A neutral Cu vacancy defect in orthorhombic Tb2PtCu intermetallic (Pmc21) was studied in r2SCAN (remark: 4f moments left out), where its change of the net moment by a vacancy equals 0.00 μB. tetragonal ruthenium tantalum oxide (RuTaO4) (I41md) was studied in r2SCANh, where its magnetic moment equals 0.00 μB/atom. hexagonal potassium indium sulfide (KInS2) (P63/mmc) was studied in HSE06, where its calculated band gap equals 2.95 eV. Within r2SCAN, LiY(SeO4)2 (I-4) is found to have a volume of 11.6 Å³/atom. In experiments on IrAs2 (P21/c), the density is 10.92 g/cm³ (arsenopyrite, 298 K). Within r2SCAN+rVV10, iridarsenite (IrAs2) (P21/c) is found to have a density of 10.83 g/cm³, an energy above competing phases of -126 meV/atom and a cohesive energy of 5.12 eV/atom. Within r2SCAN, a (11-1) slab of monoclinic titanium niobium carbide (Ti2NbC2) (C2/c) is found to have a work function of 3.44 eV. A single bromine impurity atom in monoclinic titanium molybdenum carbide (Ti2Mo2C3) (C2/m) was studied in r2SCAN, where its heat of solution of Br on C's site equals 3.98 eV, its heat of solution of Br on C's site at saturation equals 5.52 eV and its change of volume by one atom of Br on C's site equals 15.4 Å³. Within r2SCAN, a (013) slab of orthorhombic Mg2Pd2Ga intermetallic (Immm) is found to have a surface energy of 1.05 J/m2. Measurements on LaIrSi3 (I4mm) find a volume of 18.04 Å³/atom (diffraction). tetragonal lanthanum iridium silicide (LaIrSi3) (I4mm) was studied in r2SCAN, where its volume equals 18.1 Å³/atom. trigonal MgHgSeS (P3m1) was studied in HSE06, where its calculated least direct gap equals 1.28 eV and its calculated band gap with spin-orbit coupling equals 1.16 eV. rhombohedral gallium rhodium titanium fluoride (Ga7Rh8TiF48) (R-3) was studied in r2SCAN0 (remark: the magnetic order is undecided), where its magnetic moment equals 0.02 μB/atom. Cr3AlC2 MAX phase was studied in PBEsol, where its volume equals 10.0 Å³/atom.